Calculated properties

crystal & symmetry & case & functional & remark & result \\
\hline
Ba6Ga7O16 & I-43d & - & r²SCAN & - & B$_{0}$ 83 GPa \\
ordered Cd$_{0.5}$Zn$_{0.5}$Te & I$\bar{4}$2d, tetragonal & - & HSE06 with spin-orbit coupling where it matters, averaged at 300 K, over all directions & - & direction-averaged hole mass from HSE06 0.51 mₑ \\
Zn$_{16}$Si$_{16}$Sb$_{31}$As(40$\bar{1}$) & C2, monoclinic & - & r²SCAN & may be polar & surface energy per unit area 0.7 J/m^2 \\
Lu$_{2}$NiAg(110) & Fm$\bar{3}$m, cubic & slab: large & BEEF-vdW, on RPBE's structures & - & E$_{ads}$(H) from BEEF-vdW -0.55 eV; E$_{ads}$(S) from BEEF-vdW -2.81 eV; ΔE_H* − ΔE_S* from BEEF-vdW 2.26 eV \\
YScV$_{2}$O$_{8}$ & I$\bar{4}$m2, tetragonal & - & r²SCAN & - & net spin moment 0.0 μ_B/atom \\
SnH$_{3}$CPO$_{3}$ & P2$_{1}$/c, monoclinic & - & r2SCAN+rVV10 & - & B$_{0}$ 18 GPa \\
Pr24Mg7Bi & P4/mmm & pH: 7 & a Pourbaix diagram (r2SCAN, with tabulated energies of ions and oxides) & - & Pourbaix decomposition energy at pH 7 and 1.23 V 8.84 eV/atom; proportion of atoms other than O and H forming aqueous or gaseous species at 1.23 V and pH 7 100 %; PBR based on oxygen-containing solid products (pH 7, 1.23 V) 0.0 \\
CsMoO2F3 & Imma & (001) surface & r2SCAN+rVV10 & - & surface energy per unit area 0.2 J/m^2 \\
ordered In$_{0.25}$Ga$_{0.75}$N & Cm, monoclinic & vanadium atom occupying a gallium lattice site & the study of a defect (r2SCAN, against HSE06's band edges) & - & defect formation energy E$_{f}$ (E$_{F}$ at midgap, most favorable chemical potentials) 0.23 eV; defect formation energy E$_{f}$ (most stable site, E$_{F}$ at mid-gap, growth conditions favoring the defect) 0.23 eV \\
Ir3InGa2 & P-3m1 & - & r²SCAN & - & net spin moment 0.0 μ_B/atom \\
YAgSn & P6$_{3}$mc, hexagonal & - & r2SCAN+rVV10 & - & formation enthalpy -0.7 eV/atom \\
In$_{15}$RhTe$_{8}$S$_{16}$ & Cm, monoclinic & - & HSEsol & - & net spin moment 0.1 μ_B/atom \\
SnVO4 & I41md & - & r²SCAN & - & average volume per atom 11 A^3/atom \\
Pd2AgH2 & I4/mmm & (103) surface & RPBE & - & E$_{ad}$ of H using RPBE 0.22 eV \\
Sc$_{2}$BiTe & Pbcm, orthorhombic & - & HSE06 with spin-orbit coupling & - & theoretical band gap E$_{g}$ 0.0 eV \\
MnFe$_{8}$ & R$\bar{3}$, rhombohedral & - & r²SCAN & the magnetic order is undecided & maximum on-site magnetic moment 3.43 Bohr magnetons; saturation magnetization 2.66 T; absolute spin polarisation at the Fermi level 68 %; energy of the lowest non-ferromagnetic order relative to the ferromagnetic state 1 meV per magnetic atom \\